Simulation summary

When a sheet of VTe2 is calculated with DFT-HSE06, the calculated energy band gap is 0.6 eV.
We ran PET-OMat-S (machine-learned potential) on trigonal ordered Hf0.5Ti0.5TaNbC3 (space group P3m1, No. 156) (2:2 superlattice) and found that its volume is 11 A^3/atom.
We ran GLLB-SC on MgCd3Se2S2 (space group Cmm2) (1 + 1 superlattice) and found that its hole effective mass (harmonic mean over directions) is 0.509 m_e.
We ran PBE+D3(BJ) on trigonal ordered In0.75Ga0.25Te0.5S0.5 (space group P3m1, No. 156) and found that its average electron effective mass is 0.09 m_e.
We ran DFT (LDA) on a sheet of BiSbS3 (two layers, turned 180°, S over Bi) (remark: doubtful) and found that its ionization energy is 6.0 eV.
When cubic Mo2NbNi (space group Fm-3m, No. 225) is calculated with DFT-PBE, the E_f is 0.2 eV atom⁻¹.
We ran DFT-PBE on Li2SrTa2O7 (space group I4/mmm) and found that its lattice constant a is 3.977 angstrom, its lattice parameter c is 18.46 angstrom, its ρ is 6.543 g/cm³, its average nearest-neighbor distance is 2.050 angstrom and its Ta–neighbour distance averaged over the 6 closest atoms is 1.999 angstrom. Experimentally, it has a = 3.95, c = 18.2 Å (diffraction).
We ran DFT (LDA) on trigonal H2Cd2O2BrCl (space group P3m1, No. 156) (1:1 superlattice) and found that its average electron effective mass is 0.26 m_e.
When a sheet of ordered In0.5Ga0.5Se (2L, θ = 180°, Se atop Se) is calculated with PBE+D3(BJ), the lattice constant a is 3.888 angstrom, the average nearest-neighbor distance is 2.571 angstrom, the z_max − z_min of the atomic positions is 13.98 angstrom and the distance between the centres of the two layers is 8.852 angstrom.
We ran DFT (LDA) on trigonal Ni2PtPdCo2 (space group P3m1, No. 156) (1:1 superlattice) (remark: doubtful: it includes the strain energy of another functional's geometry) and found that its E_f is 0.1 eV atom⁻¹.
We ran revTPSS on Hf3Zr3O2 (space group P321) (1 + 1 superlattice) (remark: doubtful: it includes the strain energy of another functional's geometry) and found that its E_f is -1.4 eV atom⁻¹.
We ran DFT-PBE on trigonal ordered CoCuAl0.5In0.5 (space group P3m1, No. 156) (2:2 superlattice) and found that its net magnetic moment μ is 0.4 μ_B/atom.
We ran HSE06@PBE on a sheet of lead monoselenide (bilayer, parallel stacking, Pb above a hollow site) (remark: doubtful) and found that its ionization energy is 6.2 eV.
When rhombohedral Ni2Pt2Co (space group R3m, No. 160) is calculated with EAM (force field), the isotropic shear modulus μ (Hill approximation) is 58.47 GPa, the E_Hill is 159.6 GPa, the elastic stiffness coefficient c11 is 295.3 GPa, the elastic stiffness coefficient c12 is 163.9 GPa, the elastic stiffness coefficient c13 is 140.0 GPa and the elastic stiffness coefficient c33 is 293.1 GPa.
We ran DFT-PBE on a sheet of platinum(IV) selenide (bilayer, parallel stacking, Se over Se) and found that its ionization energy is 5.2 eV.
When hexagonal ScLiS2 (space group P-6m2, No. 187) is calculated with DFT-PBEsol (remark: doubtful), the average electron effective mass is 1.00 m_e.